TlLuS2 (thallium lutetium sulfide) in R-3m; r²SCAN+rVV10; net moment: 0.0 μB/atom
Y2BrCl5 in Cm; r²SCAN+rVV10; energy of formation: -2.6 eV/atom
niccolite (NiAs); r²SCAN+rVV10; net moment: 0.0 μB/atom
POIBr2 in P-1; rev-vdW-DF2; energy of formation: -0.7 eV/atom
RuPSe in P2_1/c; DFT-PBEsol; net moment: 0.0 μB/atom
TiIrSi in Pnma; DFT-PBE; density: 10.11 g/cm³; energy above competing phases: -230 meV/atom; cohesive energy: 6.72 eV/atom; states at Fermi level: 0.82 per eV per atom
PaSbAs in P4/nmm; DFT-r2SCAN; energy of formation: -0.8 eV/atom
Na3AuTe2 (sodium gold telluride) in R-3c; DFT-HSE06; theoretical least direct gap: 3.11 eV
Fe4CoIr3 in P4/mmm; DFT-r2SCAN; density: 13.73 g/cm³; energy above competing phases: 31 meV/atom; cohesive energy: 5.77 eV/atom; states at Fermi level: 0.43 per eV per atom
CaMn3Fe3P4 (calcium manganese iron phosphide) in P-6m2; DFT-PBE; net moment: 0.7 μB/atom
CeRe4Al2 intermetallic in Cmmm; DFT-PBE; largest atomic moment: 0.34 μB; magnetisation: 0.00 T; size of the spin polarisation at Fermi level: 0.0 %; lead of parallel spins over the best other order: -1 meV per magnetic atom
K2AlH5 (potassium aluminum hydride) in P4/mmm; DFT-HSE06; theoretical band gap: 3.3 eV
Li2MoO4 (lithium molybdenum oxide) in I4/mmm; DFT-r2SCAN; volume: 17 Å³/atom; vs experiment: Li2MoO4 (R-3): volume 13.49 Å³/atom (150 K, diffraction)
B2SeS2 in Cm; DFT-HSE06; theoretical least direct gap: 2.20 eV
SmAg3(PO4)3 in Fm-3c; DFT-r2SCAN; volume: 14 Å³/atom
TlAgOF2 in Pnma; DFT-PBE; density: 7.75 g/cm³; energy above competing phases: 11 meV/atom; cohesive energy: 3.08 eV/atom; states at Fermi level: 0.16 per eV per atom